DFT results

* CoNi4Al5 [P3m1]: PBEsol+SOC net moment 0.1 μB/atom
* Ga5N2As2Sb [R3m]: vdW-DF-cx calculated band gap 0.0 eV
* CrRu2Rh6 [C2/m], -1.2% biaxial strain in the (001) plane: r2SCAN+rVV10 volume 13 Å³/atom
* Cr3FeAl4 [P4/mmm]: mBEEF (remark: not the ground state) density of states within about 0.2 eV of the Fermi level 0.504 states/eV per atom, spin polarisation near the Fermi level -63.89 %, largest spin moment on one atom 2.821 μB
* SnPd2Cu [P4/mmm]: PET-MAD-S 1.6 (machine-learned potential) bulk modulus 123 GPa
* zinc-blende MgTe, (110) biaxial strain, ε = +1%: GGA-PBEsol (remark: without LO-TO splitting) top optical phonon 236 cm-1; vs observed: unstrained MgTe (phase not stated): zone-centre TO phonon = 235 cm⁻¹ (300 K, Raman spectroscopy)
* GaB4NP4 [R3m]: MACE-MPA-0 (machine-learned potential) bulk modulus 155 GPa
* Nb2O5 [P-1]: LDA calculated smallest direct gap 3.039 eV; vs observed: Nb2O5 (orthorhombic, Pbam): band gap = 3.5 eV
* KHSe [P21/m], same cell size and shape as RbHSe: HSE calculated smallest direct gap 3.457 eV, shear modulus (Hill average) 3.42 GPa, Young's modulus (Hill average) 8.66 GPa, Poisson's ratio (Hill average) 0.267, longitudinal speed of sound in a polycrystal 2.218 km/s, transverse speed of sound in a polycrystal 1.251 km/s
* TaTi2Se6 [C2/m], (001) biaxial strain, ε = -3.6%: BEEF-vdW volume 24 Å³/atom
* CO2 phase III, -1.2% [100] uniaxial strain: PET-OMAD-S+D3(BJ) (machine-learned potential) volume 15 Å³/atom; vs observed: unstrained CO2 (Pa-3): volume = 14.82 Å³/atom (150 K, diffraction)
* Sc2InS [R3m], sheared by +2.25% between the [0001] and [1-100] axes: N12 density of states within about 0.2 eV of the Fermi level 0.557 states/eV per atom, mean Fermi velocity 3.480 10⁵ m/s, energy relative to the unstrained cell 1.849 meV/atom, shear stress 1.325 GPa